Calculated properties

At the r2SCAN+U level, Fe₃SiO₅ [C2/m] shows a ρ of 4.83 g/cm³.
At the r²SCAN level, NiSiP₄ [P2/m] shows a cell volume per atom of 15 Å³/atom.
At the r²SCAN level, CuNiO2 [P21/m] shows a net magnetization of 0.0 Bohr magnetons per atom.
According to HSE, RbZn2(BO3)Cl2 [R32] has a calculated bandgap energy of 5.6 eV. In experiments on it, the optical gap is 6.26 eV (UV absorption).
At the HSE level, Li₂HfN₂ [Pmma] shows a calculated direct gap Eg^dir of 3.24 eV.
At the r²SCAN level, tetragonal lutetium digermanate shows a formation energy per atom of -2.8 eV atom⁻¹.
According to HSE, LiSrBi [Pnma] has a calculated bandgap energy of 1.1 eV.
According to r²SCAN, NpReB₄ [Cmmm] has a maximum local magnetic moment of 2.97 μB, a spontaneous magnetization of 0.00 T, a magnitude of the spin polarization at the Fermi level of 0.0 % and a FM stabilisation energy against the most favourable competing order of -18 meV per magnetic atom.
At the r²SCAN level, PdRu(SO₄)₃ [P-1] shows a formation energy per atom of -1.2 eV atom⁻¹.
At the GGA-PBE level, NdSiTe₃ [R-3] shows a ρ of 4.79 g/cm³ and an energy above the convex hull of competing phases of 41 meV per atom.
According to r²SCAN, NaMgAs [P4/nmm] has a formation energy per atom of -0.8 eV atom⁻¹.
At the GGA-PBEsol level, MgFeSn₄ [I422] shows a formation energy per atom of 0.0 eV atom⁻¹.
At the r²SCAN level, trisodium orthovanadate (Na₃VO₄) [I-42m] shows a formation energy per atom of -2.3 eV atom⁻¹. When Na3VO4 (phase not stated) is measured, the formation enthalpy is -1768 kJ/mol (298 K).
According to HSE, Sr₂Be₃O₅ [P321] has a calculated direct gap Eg^dir of 5.00 eV.
At the r²SCAN level, ScMnNi [Imma] shows a formation energy per atom of -0.4 eV atom⁻¹.
At the HSEsol level, RbLiZn₃S₄ [I-4m2] shows a cell volume per atom of 21 Å³/atom.